First-principles data

* AgInS$_{2}$ [R$\bar{3}$m, no. 166], under an applied pressure of 16 GPa: optB88-vdW density of states within about 0.2 eV of the Fermi energy 0.138 states/eV per atom
* Sb$_{5}$Te$_{2}$ [I4/mmm, no. 139]: r²SCAN+rVV10 (remark: doubtful: it includes the strain energy of another functional's geometry) formation enthalpy 0.22 eV per atom
* BiLa$_{2}$Te$_{2}$Y [Imm2, no. 44], -2.4% axial strain in the [001] direction: PET-OMat-S (machine-learned potential) average volume per atom 33.2 Å³/atom
* BrCsF$_{6}$ [R$\bar{3}$m, no. 166]: PET-MAD-S 1.6+D3(BJ) (machine-learned potential) average volume per atom 17.9 Å³/atom [measured: BrCsF6 (R-3): volume 17.48 Å³/atom (diffraction)]
* CI$_{2}$La$_{2}$ [P$\bar{3}$m1, no. 164]: BEEF-vdW average volume per atom 33.5 Å³/atom
* AgLi$_{2}$S$_{3}$SeTa [Cc, no. 9]: DFT-r2SCAN theoretical energy band gap 0.96 eV
* W2Fe3Sb [P63/mmc]: PET-OMat-S (machine-learned potential) (remark: without LO-TO splitting) ω$_{max}$(Γ) 386 cm-1
* Ca4SnSiO8 [Cmmm]: r²SCAN+rVV10 (remark: doubtful: it includes the strain energy of another functional's geometry) formation enthalpy -2.99 eV per atom
* Ba4WSnO8 [P4/mmm]: DFT-PBEsol average volume per atom 15.7 Å³/atom
* CdRhTe [F$\bar{4}$3m, no. 216]: WC average volume per atom 21.1 Å³/atom
* Al$_{4}$As$_{4}$SZn [R3m, no. 160]: DFT-HSE06 formation enthalpy -0.69 eV per atom
* C$_{6}$H$_{10}$Cl$_{4}$N$_{4}$Pt [P$\bar{1}$, no. 2], under an applied pressure of 1 GPa: optB88-vdW average electron effective mass 2.37 m_e
* HgIn4P4S [R3m]: DFT-PBEsol average volume per atom 25.4 Å³/atom
* SSe$_{2}$Sn$_{3}$Te$_{3}$ [P3m1, no. 156], fixed Pt$_{3}$SSe$_{2}$Te$_{3}$ cell: DFT (LDA) (remark: doubtful) density of states within about 0.2 eV of the Fermi energy 0.394 states/eV per atom
* corundum-type Mg$_{4}$O$_{9}$Ta$_{2}$, P$\bar{3}$c1 site ordering, fraction of unlike pairs = 67%: DFT (LDA) (remark: doubtful: it includes the strain energy of another functional's geometry) relative energy vs. the P$\bar{3}$c1 ordering with 50% heteroatomic pairs 63.56 meV per atom
* YAlO2S [P4mm]: DFT-PBEsol softest optical mode frequency at q = 0 (negative if unstable) 205.1 cm-1, mean high-frequency relative permittivity 4.668, E$_{onset}$ (α = 10 μm⁻¹) 4.425 eV, spectral reflectance at 589 nm 15.98 %, real part of the complex refractive index at 589 nm 2.332, Im(ñ) at 589 nm 0.000